{"formula": "Li₂CuTaS₄", "sg": "Pc, No. 7", "xc": "r²SCAN", "formation energy [eV/atom]": -1.15}
{"formula": "Zr₄TlCdC₂", "sg": "P-6m2, No. 187", "xc": "rSCAN", "remark": "doubtful: it includes the strain energy of another functional's geometry", "formation energy [eV/atom]": -0.74}
{"formula": "Mo2AlCo5", "sg": "Amm2", "xc": "HSE", "remark": "doubtful: it includes the strain energy of another functional's geometry", "formation energy [eV/atom]": 0.17}
{"formula": "YSc₄Ir₅", "sg": "P4/mmm, No. 123", "xc": "PET-OMat-S (machine-learned potential)", "formation energy [eV/atom]": -0.96}
{"formula": "BaPdZn₃", "sg": "Pm-3m, No. 221", "xc": "HSE", "formation energy [eV/atom]": -0.40}
{"formula": "Sn3Ge7Pb6", "sg": "R3m", "xc": "MACE-MPA-0 (machine-learned potential)", "formation energy [eV/atom]": 0.21}
{"formula": "NiAg₅", "sg": "Cmmm, No. 65", "xc": "r²SCAN", "formation energy [eV/atom]": 0.14}
{"formula": "Ni₂Cu₂Sn₃", "sg": "Amm2, No. 38", "xc": "LDA", "formation energy [eV/atom]": 0.01}
{"formula": "Mg₄Co₈Al₃Si", "sg": "Pm-3m, No. 221", "xc": "HSE", "remark": "doubtful: it includes the strain energy of another functional's geometry", "formation energy [eV/atom]": -0.05}
{"formula": "cubic perovskite lanthanum orthoferrite", "xc": "rev-vdW-DF2", "remark": "doubtful", "formation energy [eV/atom]": -2.62, "expt.": "LaFeO3 (Pnma): formation enthalpy = -1374 kJ/mol (298 K)"}
{"formula": "CaAl₂Sb", "sg": "P4/mmm, No. 123", "xc": "SevenNet-l3i5 (machine-learned potential)", "formation energy [eV/atom]": -0.26}
{"formula": "AlBiS", "sg": "Pnma, No. 62", "xc": "PET-OMat-S (machine-learned potential)", "formation energy [eV/atom]": -0.52}
{"formula": "IrSnSe4", "sg": "P2/m", "xc": "HSE06+D3(BJ)", "formation energy [eV/atom]": -0.45}
{"formula": "magnesium gallium selenide", "sg": "P-42m, No. 111", "xc": "GGA-PBEsol", "formation energy [eV/atom]": -0.74}
{"formula": "Au₅GaP", "sg": "P4/mmm, No. 123", "xc": "SCAN+rVV10", "formation energy [eV/atom]": 0.08}
{"formula": "Ba5Sb2OTe", "sg": "P4/mmm", "xc": "r²SCAN", "formation energy [eV/atom]": -1.84}
{"formula": "Ba₂ScSe₄", "sg": "I4/mmm, No. 139", "xc": "r²SCAN", "formation energy [eV/atom]": -1.98}
{"formula": "BaCaSb", "sg": "P4/nmm, No. 129", "xc": "r²SCAN", "formation energy [eV/atom]": -1.01}
{"formula": "Fr₂PtF₅", "sg": "P4/mmm, No. 123", "xc": "OFR2", "remark": "doubtful: it includes the strain energy of another functional's geometry", "formation energy [eV/atom]": -2.07}
{"formula": "VTaGe", "sg": "I4/mmm, No. 139", "xc": "r²SCAN", "formation energy [eV/atom]": -0.15}
{"formula": "TiNi4", "sg": "R-3m", "xc": "LDA", "remark": "doubtful: it includes the strain energy of another functional's geometry", "formation energy [eV/atom]": -0.01}
{"formula": "RbNaAg2Te2", "sg": "P-3m1", "xc": "PET-MAD-S 1.6 (machine-learned potential)", "formation energy [eV/atom]": -0.73}
{"formula": "CBr₃F₃Si", "sg": "C2/m, No. 12", "xc": "vdW-DF-C09", "remark": "doubtful: it includes the strain energy of another functional's geometry", "formation energy [eV/atom]": -1.32}
{"formula": "BaTa₄C₆", "sg": "P4/mmm, No. 123", "xc": "LAK", "remark": "doubtful: it includes the strain energy of another functional's geometry", "formation energy [eV/atom]": 0.47}
{"formula": "Ga₃AlNP₃", "sg": "Amm2, No. 38", "xc": "GAM", "formation energy [eV/atom]": -0.14}
{"formula": "silver aluminium sulfide", "sg": "Pna2₁, No. 33", "xc": "r²SCAN", "formation energy [eV/atom]": -0.93}
{"formula": "Mg₄La₂PtZn", "sg": "Amm2, No. 38", "xc": "GGA-PBEsol", "formation energy [eV/atom]": -0.42}
{"formula": "Cu₅Zn₂Al", "sg": "I4/mmm, No. 139", "xc": "vdW-DF3-opt2", "formation energy [eV/atom]": -0.14}
{"formula": "Mg4ZnTe5", "sg": "R-3m", "xc": "vdW-DF", "formation energy [eV/atom]": -0.74}
{"formula": "FeCoPtAu₅", "sg": "Pmm2, No. 25", "xc": "GGA-PBEsol", "formation energy [eV/atom]": 0.13}
{"formula": "PbHg₃SSe₃", "sg": "P3m1, No. 156", "xc": "PET-OMAD-S (machine-learned potential)", "formation energy [eV/atom]": -0.20}
{"formula": "Co3Pt2PdNi6", "sg": "Pmm2", "xc": "HSE", "remark": "doubtful: it includes the strain energy of another functional's geometry", "formation energy [eV/atom]": -0.23}